Calculated properties

Task: estimate the hybrid DFT (HSE06) result for filled skutterudite LaRu₄Sb₁₂.
Answer: bulk modulus 111 GPa
When LaRu4Sb12 (Im-3) is measured, the bulk modulus is 98 GPa.

Q: What does r2SCAN0, Reuss's bound, as under hydrostatic pressure give for mullite-type BiMn₂O₅?
A: The bulk modulus is 143 GPa.
Measurements on it find a bulk modulus of 138 GPa (synchrotron powder XRD in diamond anvil cell).

Task: estimate the BEEF-vdW result for layered LiCoO2 in R-3m.
Answer: bulk modulus 145 GPa
Experiment gives it a bulk modulus of 149 GPa (powder, high-pressure X-ray diffraction).

Q: What does DFT (PBE) give for TbVO₄ in I4₁/amd?
A: The bulk modulus is 127 GPa.
In experiments on it, the bulk modulus is 122 GPa (zircon, powder, 300 K, high-pressure synchrotron XRD).